brucite Mg(OH)2; HSEsol; calculated least direct gap 6.35 eV
CsSmGeSe4 [P212121], on the r2SCAN+rVV10 structure; DFT-HSE06 (remark: 4f levels left out); calculated least direct gap 2.63 eV; vs observed: band gap 2.2 eV (orthorhombic)
zircon-type LuVO4, using the r²SCAN-relaxed structure; DD-RSH-CAM with spin-orbit coupling; calculated least direct gap 5.99 eV; vs observed: band gap 3.8 eV (single crystal)
chalcopyrite AgGaS2; DFT-HSE06; calculated least direct gap 2.24 eV; vs observed: band gap 2.55 eV (chalcopyrite)
K2AgVS4 [Fddd, No. 70]; PBE+U; calculated least direct gap 1.56 eV
Na2CdGe2S6 [Cc, No. 9], using the r²SCAN-relaxed structure; LAK; calculated least direct gap 3.07 eV
La3CuGeSe7 [P63], on the r2SCAN+rVV10 structure; r²SCAN0; calculated least direct gap 3.08 eV; vs observed: band gap 2.0 eV (hexagonal, approximate value)
monoclinic CuF2 [P21/c]; PBE0; calculated least direct gap 5.71 eV
BiMn2O5 [Pbam]; DFT-r2SCAN; calculated least direct gap 1.65 eV; vs observed: band gap 1.2 eV (approximate value)
β-Ga2O3 [C2/m]; PBE0; calculated least direct gap 4.90 eV; vs observed: smallest direct gap 4.9 eV (β, ARPES)
β-K2SO4; B3LYP; calculated least direct gap 7.24 eV
BiPS4 [Ibca, No. 73], structure relaxed with r2SCAN+rVV10; B3LYP; calculated least direct gap 2.69 eV
AlBr3 [P21/c]; B3LYP (remark: it relaxed far from the starting structure); calculated least direct gap 6.27 eV
Sr2ZnSn2OS6 [P-421m, No. 113]; HSEsol; calculated least direct gap 3.16 eV; vs observed: band gap 3.52 eV (tetragonal)
inverse spinel CuFe2O4 [Imma, No. 74]; B3LYP; calculated least direct gap 2.68 eV
SrSn2Se4 [Fdd2, No. 43], structure relaxed with r2SCAN+rVV10; CAM-B3LYP (remark: it relaxed far from the starting structure); calculated least direct gap 4.41 eV
PbVO3Cl [Pnma]; revPBE (remark: it relaxed far from the starting structure); calculated least direct gap 2.46 eV; vs observed: band gap 2.25 eV (powder, diffuse reflectance)
orthorhombic BaZn2As2; vdW-DF-cx; calculated least direct gap 0.19 eV
B3 BeS, using the r²SCAN-relaxed structure; CAM-B3LYP; calculated least direct gap 9.91 eV
Cs4Ge(P2Se6)2 [Pca21, No. 29], structure relaxed with r2SCAN+rVV10; LC-ωPBE; calculated least direct gap 6.83 eV
pyrochlore La2Hf2O7; revPBE+D3; calculated least direct gap 4.36 eV
CdP4 [P21/c, No. 14], using the r²SCAN-relaxed structure; G₀W₀@r²SCAN; calculated least direct gap 1.26 eV; vs observed: band gap 1.0 eV (monoclinic)
szomolnokite (FeSO4·H2O) [C2/c, No. 15]; B3LYP; calculated least direct gap 4.16 eV
monoclinic LaVO4; DFT-HSE06; calculated least direct gap 5.37 eV
NaH3Se2O6 [P21/c, No. 14], using the r²SCAN-relaxed structure; HISS; calculated least direct gap 6.70 eV; vs observed: optical gap 4.9 eV (single crystal, 298 K, approximate value, optical absorption edge)
cubic BaZrO3, using the r²SCAN-relaxed structure; mTASK; calculated least direct gap 4.87 eV; vs observed: smallest direct gap 4.86 eV (cubic perovskite, UV-visible transmittance)
ScSI [Pmmn]; PBE+D3; calculated least direct gap 1.63 eV
Tl3AsSe3 [R3m, No. 160], structure relaxed with r2SCAN+rVV10; TASK; calculated least direct gap 1.55 eV; vs observed: band gap 1.3 eV
CsLaP4O12 [P21, No. 4], using the r²SCAN-relaxed structure; LAK; calculated least direct gap 5.80 eV
rock-salt BaS; BLYP; calculated least direct gap 2.51 eV; vs observed: smallest direct gap 3.94 eV (NaCl structure, 2 K, at X)
orthorhombic PdSe2, structure relaxed with r2SCAN+rVV10; DFT-HSE06; calculated least direct gap 1.24 eV
Th2S3 [Pnma, No. 62]; B3LYP; calculated least direct gap 0.43 eV